Calculations on Ti2PbSrO6 (P4/mmm, No. 123) (+0.5% (001) biaxial strain) with r2SCAN meta-GGA yield an a of 3.945 Å, a cell parameter along the c axis of 7.830 Å, a calculated density of 6.630 g/cc, an average nearest-neighbour interatomic distance of 2.124 Å, a minimum first-shell distance around Pb of 2.790 Å and a d_max from Pb to its first coordination shell of 2.804 Å.
Calculations on VCs2O3 (Cmcm, No. 63) with PBE+U yield a total magnetic moment per atom of 0.17 μB/atom.
With DFT-LDA, we obtain for Cu5Mo (R-3c, No. 167) a mean atomic volume of 11.8 A^3/atom.
With DFT (PBE), we obtain for SnGe5 (P3m1) a formation energy per atom of 0.04 eV atom⁻¹.
Calculations on Ni3InN (Pm-3m) with rSCAN yield a calculated band gap of 0.00 eV.
With rSCAN, we obtain for titanium (Fm-3m, No. 225) a density of states within about 0.2 eV of the Fermi energy of 1.573 states/eV per atom and a Fermi-surface average of v_F of 3.535 10⁵ m/s.
Calculations on Ge3Si (P-6m2, No. 187) (uniaxially strained by -1.5% along [0001]) with PET-OMAD-S (machine-learned potential) (remark: without LO-TO splitting) yield a highest-frequency Γ mode without LO–TO splitting of 393 cm⁻¹.
Calculations on PtTe (R-3m, No. 166) (-3.6% (10-10) biaxial strain) with optB88-vdW yield a calculated band gap of 0.00 eV. Experiment gives unstrained PtTe (R-3m) a band gap of 0 eV (a metal, no gap).
With MACE-MPA-0 (machine-learned potential), we obtain for TiAl2MgO6 (P4/mmm, No. 123) a mean atomic volume of 9.6 A^3/atom.
Calculations on InGaAl2N4 (P-42m) (+4.5% biaxial strain in the (100) plane) with DFT-LDA yield a m_e* of 0.20 mₑ.
With SevenNet-0 (machine-learned potential), we obtain for Cu2BrI (P3m1) a mean atomic volume of 25.5 A^3/atom.
With HSE06@PBE, we obtain for Nb2LiRbO6 (R32, No. 155) a calculated E_g^dir of 3.541 eV.
With DFT (PBEsol), we obtain for Fe3Ag (Pm-3m) a density of states within about 0.2 eV of the Fermi energy of 0.992 states/eV per atom, an electron spin polarization in an energy window around E_F of -63.30 %, an arithmetic mean of the Voigt and Reuss shear moduli of 62.34 GPa, an E_VRH of 167.6 GPa, a stiffness matrix element C11 of 214.2 GPa and a stiffness matrix element C12 of 162.1 GPa.
With LAK, we obtain for GaSc2N3 (P-3m1, No. 164) a mean atomic volume of 11.0 A^3/atom.
Calculations on Ca3Ga2O5Cl2 (I4/mmm) (-2% uniaxial strain along [110]) with PBE+D3(BJ) yield a total energy per atom referenced to zero strain of 3.813 meV/atom and a uniaxial stress σ (positive in tension) of -4.229 GPa.
Calculations on GaInO3 (P63/mmc, No. 194) with GW (G0W0 from PBE) yield a calculated E_g^dir of 2.714 eV. In the lab, GaInO3 (β-Ga2O3 type, C2/m) shows a band gap of 3.3 eV (approximate).